DFT results

| Compound | Space group | System | Method | Remark | Result | measured |
|---|---|---|---|---|---|---|
| Ba₂ScTaO₆ | P4/mmm, no. 123 | - | MACE-MPA-0 (machine-learned potential) | - | cell volume per atom 14.5 Å³/atom | - |
| BaFe₂P₄O₁₄ | C2/c, no. 15 | - | rev-vdW-DF2 | not the ground state; doubtful: it includes the strain energy of another functional's geometry | E_form -2.25 eV/atom | - |
| ordered W₀.₇₅Mo₀.₂₅O₃ | I4mm, no. 107 | under uniaxial strain of +1.2% in the [100] direction | PET-OMAD-S (machine-learned potential) | - | cell volume per atom 14.0 Å³/atom | - |
| Mn3Ge | Pm-3n | on the lattice of Mo3Ge | DFT-PBEsol | - | near-Fermi-level density of states (DOS, window half-width ≈ 0.2 eV) 1.287 states/eV per atom; spin polarization ratio near the Fermi energy -23.63 %; elastic stiffness coefficient c11 21.70 GPa; elastic stiffness coefficient c12 -85.58 GPa; elastic stiffness coefficient c44 30.77 GPa; maximum spin magnetic moment on a single atom 3.180 μB | Mn3Ge (P63/mmc): ordered moment = 2.2 μB (for Mn, give or take 0.1, at 10 K, by polarised neutron diffraction, on a single crystal) |
| Ag₂FeCuP₂O₈ | P4̄, no. 81 | - | r2SCAN+rVV10 | doubtful: it includes the strain energy of another functional's geometry | E_form -1.60 eV/atom | - |
| HfAgF₆ | P4/mmm, no. 123 | P4/mmm ordered phase, 67% dissimilar pairs | PET-OMAD-S (machine-learned potential) | - | total energy with respect to the Fm3̄m-ordered phase -35.14 meV/atom | - |
| Ga₅AlP₄Sb₂ | Pmm2, no. 25 | - | PET-OMat-S (machine-learned potential) | - | Hill shear modulus 39.47 GPa; isotropic Young's modulus in the Voigt–Reuss–Hill (VRH) scheme 97.74 GPa; Hill-averaged Poisson ratio 0.238; empirical-model Hv 5.960 GPa; polycrystalline longitudinal elastic wave velocity v_l 5.136 km/s; aggregate shear-wave velocity V_S 3.011 km/s | - |
| carbon dioxide | C2/c, no. 15 | - | AFQMC | - | cohesion energy 5.674 eV/atom | - |